Calculated properties

Q: What does DD-RSH-CAM give for the neutral point defect Cr_{Sn} in ZnCr2SnO6 (#146) (calculated in a cell of 40 atoms)?
A: The theoretical widest gap in the density of states around EF is 3.586 eV, the theoretical HOMO-LUMO gap is 3.586 eV, the total spin moment per cell is 26 μB and the largest on-site spin moment is 2.692 μB.

Q: What does r²SCAN give for SrYGa (#129)?
A: The lattice parameter along the a axis is 5.141 Å and the lattice parameter c is 7.391 Å.

Q: What does r²SCAN give for MgAu2Ga (#194)?
A: The lattice parameter along the a axis is 4.384 Å and the lattice parameter c is 8.684 Å.
In the lab, it shows a = 4.402, c = 8.54 Å (297 K, diffraction).

Q: What does GAM give for the point defect Ti_{Nb} in NbPt6In (#123) (substituted fraction x = 1/4) (remark: doubtful: it includes the strain energy of another functional's geometry)?
A: The substitutional energy is -0.7 eV.